cubic ZrP2O7 (#205) by r2SCAN -> mean atomic volume 15 Å³ per atom; vs measured: volume = 14.02 Å³/atom (diffraction)
rock-salt YO, (100) surface plane by r2SCAN+rVV10 -> specific surface energy 1.0 J m-2
Y6SbS4 (#63) by r2SCAN -> mean atomic volume 23 Å³ per atom
CaPdSb (#62), (100) surface plane by r2SCAN -> specific surface energy 0.9 J m-2